VMoH [Cm] was studied in DFT (r2SCAN), where its density of states N(E) averaged over approximately E_F ± 0.2 eV equals 0.365 states/eV per atom and its avg. Fermi velocity v_F equals 5.639 10⁵ m/s.

ordered Mg0.5Cd0.5ZrNi2In [Amm2, orthorhombic] was studied in DFT (r2SCAN), where its density of states N(E) averaged over approximately E_F ± 0.4 eV equals 0.564 states/eV per atom.

Within DFT (LDA), the (110) surface of Si3C2Ge [C2221] (13.7 Å film) is found to have a calculated bandgap of 0.61 eV.

Within DFT (PBE), the (10-10) facet of ordered Ge0.75Sn0.25 [P-3m1, trigonal] (H-passivated thin film, t = 14.4 Å) is found to have an ionization potential of 4.21 eV.

A (10-10) slab of zinc sulphide (ZnS) (thickness of about 10 Å, with substitution of the outermost S by Te) was studied in DFT (PBEsol), where its nearest-neighbor distance averaged over all atoms equals 2.338 Å, its z_max − z_min of the atomic positions equals 9.015 Å and its d_NN between a substituted site and the rest of the film equals 2.485 Å.

ordered AlAs0.5P0.5 [P-4m2, tetragonal] was studied in RPBE, where its average volume per atom equals 22.6 Å^3/atom.

The (10-10) facet of wurtzite indium nitride (t_film = 6.2 Å) was studied in rSCAN (remark: doubtful: it includes the strain energy of another functional's geometry), where its γ_surf equals 1.29 J m⁻².

Within DFT (PBEsol), Ga2AlPAs2 [I-4m2] is found to have a polycrystalline transverse sound velocity of 3.179 km s⁻¹ and a Debye temperature (elastic) of 375.9 K.

A neutral vacancy on the Al sublattice (V_{Al}) (next to 6 Al and 8 Ru) in Ru2Al3 [I4/mmm, tetragonal] (supercell of 45 atoms, under ruthenium-rich conditions) was studied in DFT (PBE) (remark: doubtful: it includes the strain energy of another functional's geometry), where its defect formation enthalpy ΔH_f equals 2.99 eV.

ordered InAl0.75Ga0.25O3 [R3, rhombohedral] was studied in hybrid DFT (HSE06), where its calculated bandgap equals 3.75 eV.

Si substituting for Al (site 8 of 8) in Al8Se7S [Cm] (1 in 16) was studied in hybrid DFT (HSE06) (remark: doubtful), where its M_tot per cell equals 0.500 μB and its maximum spin magnetic moment on a single atom equals 0.017 μB.

Within DFT (r2SCAN), the (110) facet of Ta2NbIr [Fm-3m, cubic] (t_film = 9.0 Å) is found to have a nearest-neighbor distance averaged over all atoms of 2.707 Å, a distance between the top and bottom atomic planes of the slab of 6.933 Å and a shortest interatomic distance of 2.637 Å.

Within PET-OMAD-S (machine-learned potential), the (11-20) facet of Si2CGe [P3m1, trigonal] (t_film = 3.5 Å) is found to have a γ_surf of 0.60 J m⁻².

Within DFT (PBEsol), ordered Mg0.5Zn0.5GeO3 [R3, rhombohedral] is found to have a mass density of 5.570 g/cm^3, a nearest-neighbor distance averaged over all atoms of 1.903 Å, a lattice parameter a of 4.971 Å, a lattice parameter c of 13.83 Å and a mean interatomic distance between germanium and its 6 nearest neighbouring atoms of 1.913 Å.

ordered CdSe0.25S0.5Te0.25 [Pm, monoclinic] was studied in WC, where its max. Γ phonon freq. (computed cell) equals 281.6 cm^-1 and its ΔE_mix vs. Pmm2 Cd4S3Te and Pmm2 Cd4Se3Te equals -0.565 meV atom⁻¹.

Within DFT (PBEsol), Hg at the In position (Hg_{In}) in delafossite copper indium oxide [R-3m, rhombohedral] (sublattice concentration 1/7) (remark: doubtful) is found to have a substitutional energy of 3.54 eV.

Within MACE-MPA-0 (machine-learned potential), SnGeCSiO8 [Imm2, orthorhombic] is found to have an average volume per atom of 12.8 Å^3/atom.

Within DFT (PBEsol), the (100) facet of beta-AlGaO3 (t_film = 11.8 Å) is found to have a nearest-neighbor distance averaged over all atoms of 1.810 Å, a distance between the top and bottom atomic planes of the slab of 9.857 Å and a shortest interatomic distance of 1.761 Å.

A 2D sheet of indium monosulfide (InS) was studied in DFT (PBEsol), where its conduction band minimum below the vacuum level equals 4.48 eV.

Within DFT (PBEsol), Ga3P2Sb [P3m1] is found to have a ΔH_f of -0.24 eV atom⁻¹.

Within DFT (PBE), 3C-silicon carbide [F-43m, cubic] is found to have an average volume per atom of 10.6 Å^3/atom. Experiment gives it a volume of 10.35 Å³/atom (diffraction).

Within PW91+SOC, the (11-20) facet of GePbCSn [R3m, rhombohedral] (t_film = 8.1 Å) (remark: doubtful: it includes the strain energy of another functional's geometry) is found to have a γ_surf of 0.56 J m⁻².

Within DFT (LDA), a 2D sheet of germanane (germanium monohydride) [P-3m1, trigonal] (1-layer-thick film) is found to have a m_h* (harmonic average over directions) of 0.101 m_0.

Si6CN7 [Pm, monoclinic] (intermediate pair configuration) was studied in DFT (PBEsol), where its lattice parameter a equals 7.697 Å, its b equals 5.832 Å, its lattice parameter c equals 7.726 Å and its shortest C–C distance equals 4.020 Å.